First-principles data

| Formula | Symmetry | Functional | Result | experimental value |
|---|---|---|---|---|
| LaPdBi | No. 186 | hybrid DFT (HSE06) | calculated band gap 0.0 eV | LaPdBi (F-43m): band gap 0.05 eV (polycrystal, Arrhenius slope of high-temperature resistivity) |
| Cs2HgSnPo4 | I-42m | r2SCAN+rVV10 | density 7.20 g/cm³; cohesive energy 2.52 eV/atom | - |